r2SCAN+SOC predicts that Mg2Pb3S5 (R-3m) has a volume of 22.9 Å³/atom.
DFT (LDA) predicts that Cu2ThSb2 (P-3m1) has a volume of 22.2 Å³/atom.
DFT-PBEsol predicts that Ca2IrCuN2 (Pmmm) has a volume of 15.6 Å³/atom.
DFT-PBEsol predicts that In5P2As2Sb (I-4m2) has a volume of 28.2 Å³/atom.
rSCAN gives Sr2CaO3 (P-3m1) (+0.5% biaxial strain in the (0001) plane) a volume of 16.1 Å³/atom.
DFT (LDA) gives Y2SeS (R3m) a volume of 21.2 Å³/atom.
DFT-HSE06 gives RbK4AgSb2 (R-3m) a volume of 38.6 Å³/atom.
BEEF-vdW predicts that Ru2NiAl2 (I4mm) has a volume of 13.2 Å³/atom.
optB88-vdW predicts that Pb3Ge5 (Pmm2) has a volume of 31.3 Å³/atom.
HSE06+D3(BJ) gives ZrSiTe (P4/nmm) (remark: doubtful: it relaxed to a cell whose proportions differ from the given one's by over 8%) a volume of 19.9 Å³/atom. Experiment gives it a volume of 21.66 Å³/atom (295 K, diffraction).
DFT-r2SCAN gives MgInAlO4 (R3m) (ε_[0001] = +3%, uniaxial) a volume of 11.3 Å³/atom.
DFT-r2SCAN gives NiCu (Pm-3m) a volume of 10.9 Å³/atom.
DFT-HSE06 gives Ti2GaC (R-3m) a volume of 13.5 Å³/atom.
DFT-PBEsol predicts that LuAl2Si2 (P-3m1) ((0001) biaxial strain, ε = -1.6%) has a volume of 18.5 Å³/atom.
r2SCAN+rVV10 predicts that Ta5Nb (P4/mmm) has a volume of 17.9 Å³/atom.
DFT-HSE06 predicts that Hf2AlN3 (Immm) has a volume of 10.6 Å³/atom.
DFT (LDA) gives PtInSn (F-43m) a volume of 21.2 Å³/atom.
rMS-RPBEl gives CaMg2Au2 (I4/mmm) a volume of 22.9 Å³/atom.
PBEsol+D3(BJ) gives Cs6OS2 (P-3m1) a volume of 33.0 Å³/atom.
SG4 gives Cs2Na3LiAs2 (Pm) a volume of 31.7 Å³/atom.
MACE-MPA-0 (machine-learned potential) predicts that Mg3Pt6CoNi2 (C2/m) has a volume of 14.5 Å³/atom.
DFT (LDA) predicts that MgScSe2 (R-3m) has a volume of 19.4 Å³/atom.
DFT (LDA) predicts that SrMg2H6 (P-31m) ((11-20) biaxial strain, ε = -0.75%) has a volume of 12.2 Å³/atom.
LAK gives NiSn (Pm-3m) a volume of 16.7 Å³/atom. Experiment gives NiSn (P63/mmc) a volume of 18.18 Å³/atom (diffraction).
DFT-r2SCAN predicts that LiAlH2 (Cmcm) has a volume of 13.2 Å³/atom.
GFN1-xTB (tight binding) predicts that β-Ga2O3 (C2/m) ((100) biaxial strain, ε = -1.2%) has a volume of 11.1 Å³/atom. As measured, unstrained Ga2O3 (C2/m) has a volume of 10.44 Å³/atom (273 K, diffraction).
DFT-r2SCAN gives RbLiWO4 (I-4) (ε_[001] = -2.4%, uniaxial) a volume of 18.4 Å³/atom.
DFT-PBEsol gives SrCaAl2 (Amm2) a volume of 28.6 Å³/atom.
PET-MAD-S 1.6 (machine-learned potential) gives PtAu (P4/nmm) a volume of 16.5 Å³/atom.
BEEF-vdW predicts that Al6P5As (C222) (ε_[010] = +2.4%, uniaxial) has a volume of 21.5 Å³/atom.
BLYP gives ZrNi2Si2 (I4/mmm) (+0.75% uniaxial strain along [001]) a volume of 14.5 Å³/atom. Measurements on unstrained ZrNi2Si2 (I4/mmm) find a volume of 13.61 Å³/atom (diffraction).
DFT-HSE06 gives Cs2PtCl6 (Fm-3m) a volume of 32.1 Å³/atom. Experimentally, it has a volume of 29.41 Å³/atom (diffraction).